Calculations on NbTaSe₂Te₂ (P6̄m2) (at 3 GPa) with PBE+D3(BJ) yield a volume of 22.0 Å3/atom.

With MS2, we obtain for ScIn₃N₄ (P4̄3m) a volume of 15.2 Å3/atom.

Calculations on AuAlSe2 (P63/mmc) with DFT (PBE) yield a volume of 23.7 Å3/atom.

With PET-MAD-S 1.6 (machine-learned potential), we obtain for Zr2TaNb2N5 (R3m) (-2.25% biaxial strain in the (0001) plane) a volume of 11.2 Å3/atom.

Calculations on AuAg (Pm3̄m) with vdW-DF yield a volume of 18.9 Å3/atom.

Calculations on Co4AgPdSn2 (R3m) with PET-OMat-S (machine-learned potential) yield a volume of 15.0 Å3/atom.

With MACE-MPA-0 (machine-learned potential), we obtain for Ti2SiGe (C2/m) (-3.6% biaxial strain in the (010) plane) a volume of 14.9 Å3/atom.

With PET-OMat-S (machine-learned potential), we obtain for MgCdZn2O4 (Cm) (-3% uniaxial strain along [010]) a volume of 13.3 Å3/atom.

Calculations on NaI (P6₃/mmc) with r2SCAN+D4 yield a volume of 40.4 Å3/atom. Experimentally, NaI (Fm-3m) has a volume of 33.90 Å³/atom (diffraction).

Calculations on Ge₁₅Si (Pm) (at 2 GPa) with Tersoff (force field) yield a volume of 21.9 Å3/atom.

With PET-OMat-S (machine-learned potential), we obtain for Fe2CoNi (Pmmm) (-2% biaxial strain in the (001) plane) a volume of 10.1 Å3/atom.

Calculations on TiWCN (R3m) with DFT (PBEsol) yield a volume of 9.9 Å3/atom.

Calculations on Pb₂HfTiO₆ (Pmm2) (-2% uniaxial strain along [010]) with DFT (PBEsol) yield a volume of 13.2 Å3/atom.

Calculations on Hg3AsSe4I (P63mc) with PBE+D3(BJ) yield a volume of 28.6 Å3/atom.

With DFT (r2SCAN), we obtain for InAg3O2 (Cmme) (at 2 GPa) a volume of 17.5 Å3/atom.

Calculations on alpha-Ga₄GeO₈ (at 3 GPa) with GFN1-xTB (tight binding) yield a volume of 11.2 Å3/atom. When Ga4GeO8 (C2/m) at ambient pressure is measured, the volume is 10.84 Å³/atom (diffraction).

Calculations on AgInSSe (Cc) with DFT (PBEsol) yield a volume of 25.5 Å3/atom.

Calculations on hexagonal GeO₂ with rSCAN yield a volume of 13.5 Å3/atom. Experimentally, it has a volume of 13.54 Å³/atom (298 K, diffraction).

With PET-OMAD-S (machine-learned potential), we obtain for LaLuAl2O6 (R32) (+2% biaxial strain in the (0001) plane) a volume of 10.9 Å3/atom.

Calculations on K₂WCl₆ (Fm3̄m) (-1% biaxial strain in the (001) plane) with DFT (r2SCAN) yield a volume of 25.7 Å3/atom.

With PET-OMAD-S+D3(BJ) (machine-learned potential), we obtain for 2H-CuGaO2 (P63/mmc) (+1% biaxial strain in the (0001) plane) a volume of 10.9 Å3/atom. When unstrained CuGaO2 (R-3m) is measured, the volume is 11.32 Å³/atom (diffraction).

With MACE-MPA-0 (machine-learned potential), we obtain for NaLiTa₂O₆ (R3) (-0.75% uniaxial strain along [0001]) a volume of 11.7 Å3/atom.

With DFT (r2SCAN), we obtain for KI (Pm-3m) a volume of 39.6 Å3/atom. Measurements on KI (Fm-3m) find a volume of 44.09 Å³/atom (diffraction).

Calculations on CuTaO₃ (Cmcm) with DFT (PBE) yield a volume of 16.7 Å3/atom.